Compound & Symmetry & Case & Functional & Result & observed \\
\hline
Zn3STe2 & C222 & -0.75% biaxial strain in the (001) plane & HSEsol & calculated E$_{g}$ 1.1 eV & - \\
La$_{2}$NiSe$_{4}$ & #69 & - & PBEsol & largest atomic spin magnetic moment 0.289 μ_B & - \\
15R-ZnS & - & - & PBEsol & mean atomic volume 19 A^3/atom & volume = 19.85 Å³/atom (15-layer polytype, diffraction) \\
AuSi$_{4}$As$_{2}$ & #12 & - & HSE06 & N(E) within ~0.2 eV of E$_{F}$ 0.237 states/eV per atom & - \\
V$_{2}$Cu$_{3}$Ni$_{3}$ & #47 & - & PBEsol+DMFT & largest long-lived d-shell local moment in the paramagnetic state 2.088 μ_B; max. d-shell μ$_{inst}$ 2.654 μ_B & - \\
Ir$_{3}$CuAl$_{6}$ & #156 & - & v2-sregTM & calculated E$_{g}$ 0.0 eV & - \\
Co2IrSi2 & P3m1 & - & PBEsol & theoretical density 9.276 g/cm³; mean distance to the closest neighbouring atom 2.335 Å; a-axis length 3.616 Å; c-axis length 11.58 Å; d$_{avg}$ (Ir site to first-shell neighbours) 2.427 Å & - \\
Ag$_{3}$PSe$_{4}$ & #31 & biaxial ε$_{∥}$ = +1.5%, (001) plane & PBEsol & mean atomic volume 24 A^3/atom & - \\